Task: estimate the RPBE result for TmAu<sub>2</sub> [I4/mmm].
Answer: ΔE<sub>f</sub> -0.88 eV/atom

Q: What does B3LYP give for C14 zirconium dialuminide?
A: The ΔE<sub>f</sub> is -0.60 eV/atom.
In the lab, it shows a formation enthalpy of -147 kJ/mol (give or take 0.024, at 298 K, from a review of thermodynamic studies).

Task: estimate the r2SCAN meta-GGA result for PrPt2 [Fd-3m].
Answer: ΔE<sub>f</sub> -1.12 eV/atom

Q: What does PBE+D3 give for IrSn<sub>2</sub> [Fm-3m]?
A: The ΔE<sub>f</sub> is -0.28 eV/atom.

Q: What does DFT (PBEsol) give for tetragonal scheelite BVO?
A: The ΔE<sub>f</sub> is -2.01 eV/atom.

Task: estimate the revPBE+D3 result for vanadyl molybdate [P4/n] (remark: D3 may have made this false).
Answer: ΔE<sub>f</sub> -2.00 eV/atom

Q: What does HSE06+D3 give for sodium molybdate [Fd-3m]?
A: The ΔE<sub>f</sub> is -2.08 eV/atom.
In the lab, it shows a formation enthalpy of -1466 kJ/mol, or -2.171 eV/atom (powder, 298.15 K, solution calorimetry in NaOH solution).

Task: estimate the r2SCAN+D4 result for cesium antimony bromide [P-3m1].
Answer: ΔE<sub>f</sub> -1.34 eV/atom